DFT (PBEsol) run on PtCoOSe (space group R3m, no. 160), -0.8% biaxial strain in the (0001) plane finished: mean Fermi velocity ⟨v_F⟩ = 3.255 10⁵ m/s, elastic strain energy = 1.608 meV per atom, average in-plane stress (σ_xx + σ_yy)/2 (tensile > 0) = -1.898 GPa
LAK run on MoAg (space group Cmmm, no. 65), +1% uniaxial strain along [001] (remark: doubtful) finished: mean Fermi velocity ⟨v_F⟩ = 5.274 10⁵ m/s
DFT (PBEsol) run on L11 PtCu, -1% biaxial strain in the (0001) plane finished: mean Fermi velocity ⟨v_F⟩ = 7.813 10⁵ m/s, elastic strain energy = 3.846 meV per atom, average in-plane stress (σ_xx + σ_yy)/2 (tensile > 0) = -4.455 GPa
PW91 run on hcp Co (space group P63/mmc) (remark: doubtful) finished: mean Fermi velocity ⟨v_F⟩ = 3.340 10⁵ m/s
AM05 run on L12 Pt3Zn (space group Pm-3m), +3% uniaxial strain along [001] (remark: doubtful) finished: mean Fermi velocity ⟨v_F⟩ = 4.064 10⁵ m/s
rVV10 run on GaGe (space group P63mc), on the lattice of SnGe (remark: doubtful) finished: mean Fermi velocity ⟨v_F⟩ = 4.334 10⁵ m/s
r2SCAN meta-GGA run on MoSiC2 (space group P3m1, no. 156) finished: mean Fermi velocity ⟨v_F⟩ = 3.632 10⁵ m/s
DFT (PBE) run on NiAs-type TiTe (space group P63/mmc) (remark: doubtful) finished: mean Fermi velocity ⟨v_F⟩ = 2.017 10⁵ m/s
DFT-LDA run on Tl2SbBi (space group P4/mmm) (remark: doubtful) finished: mean Fermi velocity ⟨v_F⟩ = 6.157 10⁵ m/s
PBE+D3(BJ) run on CuAlO2 (space group P4/mmm) finished: mean Fermi velocity ⟨v_F⟩ = 1.795 10⁵ m/s
PBE+D3(BJ) run on AuHg3 (space group Pm-3m) (remark: doubtful) finished: mean Fermi velocity ⟨v_F⟩ = 9.887 10⁵ m/s
r2SCAN meta-GGA run on 4H-Au (remark: doubtful) finished: mean Fermi velocity ⟨v_F⟩ = 13.97 10⁵ m/s
DFT (PBEsol) run on PbSb (space group P4/mmm, no. 123) (remark: doubtful) finished: mean Fermi velocity ⟨v_F⟩ = 11.26 10⁵ m/s
DFT (PBEsol) run on CeSb (space group Fm-3m, no. 225), +2% biaxial strain in the (001) plane, other dimensions held finished: mean Fermi velocity ⟨v_F⟩ = 0.635 10⁵ m/s, maximum local spin moment = 0.747 μ_B, elastic strain energy = 11.76 meV per atom, average in-plane stress (σ_xx + σ_yy)/2 (tensile > 0) = 2.966 GPa [expt.: unstrained CeSb (magnetically ordered phases, Fm-3m): ordered moment = 2 μB (for Ce, quoted from earlier experiments)]
revTPSS run on WSb (space group P63/mmc), on the lattice of CrSb (remark: doubtful) finished: mean Fermi velocity ⟨v_F⟩ = 3.300 10⁵ m/s
DFT (PBE) run on In3Ga (space group Cmmm, no. 65), -3% biaxial strain in the (100) plane (remark: doubtful) finished: mean Fermi velocity ⟨v_F⟩ = 11.10 10⁵ m/s
DFT (PBE) run on PbSnBi2 (space group P3m1, no. 156), on the lattice of PbGeBi2 (remark: doubtful) finished: mean Fermi velocity ⟨v_F⟩ = 6.593 10⁵ m/s
DFT-LDA run on Cd2SSe (space group R-3m, no. 166) finished: mean Fermi velocity ⟨v_F⟩ = 3.744 10⁵ m/s
DFT (PBE) run on PtCu3 (space group Pm-3m, no. 221) (remark: doubtful) finished: mean Fermi velocity ⟨v_F⟩ = 5.309 10⁵ m/s
SCAN run on Ag2CuSn (space group P3m1, no. 156) (remark: doubtful) finished: mean Fermi velocity ⟨v_F⟩ = 9.412 10⁵ m/s
DFT (PBEsol) run on MoVN2 (space group P4/mmm, no. 123), at 10 GPa finished: mean Fermi velocity ⟨v_F⟩ = 4.581 10⁵ m/s
DFT (PBE) run on NiGaZn2 (space group P4/mmm), +1.5% biaxial strain in the (001) plane, other dimensions held (remark: doubtful) finished: mean Fermi velocity ⟨v_F⟩ = 6.653 10⁵ m/s, elastic strain energy = 2.856 meV per atom
AM05 run on CuAgO (space group F-43m, no. 216) finished: mean Fermi velocity ⟨v_F⟩ = 1.267 10⁵ m/s
PW91 run on TaNbAsP (space group Imm2), +1% uniaxial strain along [100] finished: mean Fermi velocity ⟨v_F⟩ = 3.208 10⁵ m/s